crystal, space group, case, theory, remark, result, lab value
ordered InAl0.5Ga0.5MgO4, "Pm, no. 6", +3% uniaxial strain parallel to [001], DFT-LDA, -, calculated lowest direct band-gap energy E_dir 2.109 eV, -
InGa2BN4, "P3m1, no. 156", cell parameters taken from InAl2BN4, mBJ, -, calculated bandgap 1.95 eV, -
ordered Hf0.5Zr0.5SSe, "P-3m1, no. 164", -, PBE+D3(BJ), without LO-TO splitting, highest-frequency Γ mode without LO–TO splitting 317 cm⁻¹, -
PbZnSe2, -, "sheet, +1.5% biaxial strain in its plane", DFT (PBE), -, lowest ω_opt(Γ) (< 0 if imaginary) 14.66 cm⁻¹, -
Co2PtNiSi4, Pm, -1.2% uniaxial strain along [010], r2SCAN meta-GGA, -, longest Ni–X distance (X = first-shell neighbor) 2.809 Å; mean ε_trans 0.455 %, -
GeSi5, I-4m2, at 1 GPa, DFT (PBEsol), -, lowest ω_opt(Γ) (< 0 if imaginary) 105.7 cm⁻¹, -
TaCo4Al, "P-3m1, no. 164", opposite spins on successive (11-20) layers, DFT-LDA, -, magnetic moment per atom 0.25 μB per atom, -
WS2 (tungsten(IV) sulfide), -, "two-dimensional crystal, uniaxial strain of +0.75% in the sheet plane, transverse to the shortest primitive vector", DFT (PBE), -, energy difference ΔE with respect to the unstrained lattice 0.692 meV/atom; 2D uniaxial stress σ (positive in tension) 1.039 N/m, -
γ-Ge3N4, Fd-3m, +1% uniaxial strain along [110], DFT (PBE), -, density ρ 6.279 g/cm³; average nearest-neighbor distance 1.949 Å; shortest bond length from Ge to its first coordination sphere 1.922 Å; longest Ge–X distance (X = first-shell neighbor) 2.021 Å; mean ε_trans -0.194 %, "unstrained Ge3N4 (γ, spinel, Fd-3m): density = 6.57 g/cm³"
Cd3F2Br2Cl2, "Fmmm, no. 69", -0.5% uniaxial strain parallel to [001], DFT (PBE), -, volume per atom 29.9 Å3/atom, -
Ga3AlN3As, "R3m, no. 160", -, DFT (PBEsol), -, electronic density of states near the Fermi level (within about 0.2 eV) 0.141 states/eV per atom, -
Sc2AlN3, "C2/m, no. 12", -, DFT (PBEsol), -, harmonic mean of the directional hole effective masses 0.391 m0, -
ordered GeZr0.5Ti0.5O3, "Pmm2, no. 25", -, PBE0, -, calculated lowest direct band-gap energy E_dir 4.006 eV, -
NbW3CN3, Cm, -, PET-OMAD-S (machine-learned potential), -, E_f -0.17 eV per atom, -
V2WCN2, "Amm2, no. 38", (001) plane strained biaxially by +4.5%, PET-OMat-S (machine-learned potential), -, energy difference ΔE with respect to the unstrained lattice 84.56 meV/atom; avg. in-plane stress (+ = tension) 30.34 GPa, -
ordered W0.875Mo0.125, "P-4m2, no. 115", -1.5% uniaxial strain parallel to [110], r2SCAN meta-GGA, -, mean ε_trans 0.510 %, -
Lu3InN4, "I4/mmm, no. 139", -, DFT (PBEsol), without LO-TO splitting, highest-frequency Γ mode without LO–TO splitting 480 cm⁻¹, -
CoIr3Si4, "Pm, no. 6", -, DFT (PBEsol), -, D(E_F) 0.436 states/eV per atom, -
ordered Ga0.5Al0.5N, "Pmn2_1, no. 31", -, r2SCAN meta-GGA, -, volume per atom 10.9 Å3/atom, -
SmRe2Fe10, "Immm, no. 71", -, DFT (PBE), -, cell parameter a 4.687 Å; b lattice parameter 8.495 Å; c-axis lattice parameter 8.677 Å, -
ScCd3C, "Pm-3m, no. 221", cell parameters taken from ScAg3C, DFT (PBE), doubtful, electronic density of states near the Fermi level (within about 0.2 eV) 0.378 states/eV per atom, -
perovskite barium zirconium trisulfide, "Pnma, no. 62", -, DFT (PBEsol), -, calculated lowest direct band-gap energy E_dir 0.590 eV, "band gap = 1.78 eV (powder, diffuse reflectance)"
In2CuSn, "C2/m, no. 12", at 0.5 GPa, TPSS, -, calculated bandgap 0.00 eV, -
ordered W0.5Mo0.5Se1.25Te0.75, "P3m1, no. 156", -, DFT-LDA, doubtful: it includes the strain energy of another functional's geometry, E_f -0.40 eV per atom, -
CdZnS2, P3m1, on the lattice of CdZnSe2, HSE06@PBE, -, calculated bandgap 2.00 eV, -
CdSnO2, "Cmc2_1, no. 36", -, DFT-LDA, doubtful: it relaxed to a cell whose proportions differ from the given one's by over 8%, calculated bandgap 0.11 eV, -
BaHgO2, "R-3m, no. 166", -, r2SCAN meta-GGA, -, calculated lowest direct band-gap energy E_dir 3.082 eV, -
Mg3SnSi2N6, "P31m, no. 157", (11-20) plane strained biaxially by -1%, DFT (PBE), -, c-axis lattice parameter 5.317 Å; density ρ 3.882 g/cm³; average nearest-neighbor distance 1.847 Å; shortest bond length from Sn to its first coordination sphere 2.003 Å; longest Sn–X distance (X = first-shell neighbor) 2.250 Å; lattice strain Δd/d_0 of the (11-20) planes 0.660 %, -
Sb, Im-3m, -, rev-vdW-DF2, doubtful, electronic density of states near the Fermi level (within about 0.4 eV) 0.607 states/eV per atom, -
Pb3HgS2Te2, "P4/mmm, no. 123", -, DFT (PBE), -, electronic density of states near the Fermi level (within about 0.2 eV) 0.330 states/eV per atom, -
Ga4Al4P7Sb, Pm, -, r2SCAN meta-GGA, -, harmonic mean of the directional hole effective masses 0.247 m0, -
LiBiTe2, "R3m, no. 160", -, PET-MAD-S 1.6 (machine-learned potential), -, lowest ω_opt(Γ) (< 0 if imaginary) 37.12 cm⁻¹, -